Crystal  Symmetry  Case  Theory  Remark  Theoretical band-gap energy [eV]  expt.
(10-10)-oriented In5 Sn1 surface  R32, rhombohedral  8.2 Å thick layer  PBEsol  -  0.00  -
(110)-oriented ordered Hf0.2Zr0.8Zn surface  P4/mmm, tetragonal  9.3 Å thick layer  r2SCAN+SOC  -  0.00  -
Ti2Cu3Al  Cmmm  -  TASK  -  0.00  -
Mg1 Rh4 Sb2 Y1  R-3m, rhombohedral  -  HSE06  -  0.00  -
CsBiSSe  R3m  -  HSE06  -  1.75  -
(100)-oriented ordered InAs0.5Sb0.5 surface  P4/nmm, tetragonal  5.7 Å thick layer  PBEsol  -  0.00  InAs0.5Sb0.5 (alloy, zinc blende, F-43m): band gap = 0.11 eV (film, 5 K, magneto-infrared transmission)
(11-20)-oriented ordered Mg0.4Cd0.6S0.6Se0.4 surface  R3m, rhombohedral  8.3 Å thick layer  HSE06  -  2.77  -
N2 O1 Ta1 Y1  Ima2, orthorhombic  -  r²SCAN  -  1.52  N2 O1 Ta1 Y1 (alloy, Pnma): band gap = 2.1 eV (diffuse reflectance)
(001)-oriented Mo1 O6 Rh2 surface  P42/mnm, tetragonal  9.0 Å thick layer  HSE06  doubtful  0.63  -
(001)-oriented B1 La1 N1 Rh1 surface  P4/nmm, tetragonal  14.9 Å thick layer  r2SCAN+SOC  -  0.00  -
Ga1 Ir2 W1  P4/mmm, tetragonal  -  HSEsol+SOC  -  0.00  -
VWAsP  Pmn21  (010) surface, 11.4 Å film  r²SCAN  -  0.00  -
SrGa2Al  Pnma  -  PBEsol  -  0.00  -
Al8 Ir1 Pt2 Rh5  Fmmm, orthorhombic  -  LDA  -  0.00  -
(001)-oriented ordered In0.5Al0.5Se surface  C2/c, monoclinic  17.2 Å thick layer  PBEsol  -  0.34  -
(010)-oriented Ga1 Ru2 V2 surface  Cmcm, orthorhombic  10.6 Å thick layer  HSE06  -  0.00  -
(010)-oriented ordered Ga0.5Al0.5As0.5Sb0.5 surface  Pmm2, orthorhombic  10.5 Å thick layer  HSE06  -  0.99  -
CmCdO2  P4/mmm  -  HSEsol  doubtful  0.00  -
Hg4 O8 S1 Te1  P2, monoclinic  free-standing 2D crystal, 2 monolayers  HSE06@PBE  -  3.07  -
(001)-oriented In1 Rh4 Sn6 surface  I-42m, tetragonal  14.5 Å thick layer  HSE06  -  0.00  -
Ca2 Pd3 Sb1  P63/mmc, hexagonal  -  r2SCAN+SOC  -  0.00  -
Au1 Cu3 In2 Ir2 Sc8  Pm, monoclinic  -  PBEsol  -  0.00  -
Lu1 Po6 Rb3 Sc2  C2/m, monoclinic  -  LC-ωPBE  -  5.61  -
germanium phosphide (GeP)  R-3m, rhombohedral  free-standing 2D crystal, 3 monolayers  HISS  -  1.05  bulk GeP (C2/m): band gap = 0.9 eV
(010)-oriented I2 O4 Pb3 Te1 surface  Amm2, orthorhombic  11.4 Å thick layer  HSE06  -  2.97  -
(100)-oriented Mo1 Pd7 surface  I4/mmm, tetragonal  9.7 Å thick layer  HSE06  -  0.00  -
ordered Rb2MgI0.5Cl0.5Br3  C2/m, monoclinic  -  HSE06  -  4.35  -
PdZn5  -  (010) film, about 12 Å thick, with In for the outermost Zn  r²SCAN  -  0.00  -
(001)-oriented Al2 Ru1 surface  I4/mmm, tetragonal  4.2 Å thick layer  HSE06  -  0.00  bulk Al2 Ru1 (Fddd): band gap = 0.3 eV (polycrystal, 95% dense, Arrhenius fit of resistivity above 500 K)
Cs3RbGe2Cl6Br2  Amm2  -  N12-SX  -  2.48  -
(11-20)-oriented ordered In0.2Al0.8As0.8Sb0.2 surface  R3m, rhombohedral  8.3 Å thick layer  HSE06  -  1.62  -
(010)-oriented ordered Cd0.2Zn0.8Te surface  Cm, monoclinic  8.7 Å thick layer  sX-LDA  -  2.28  -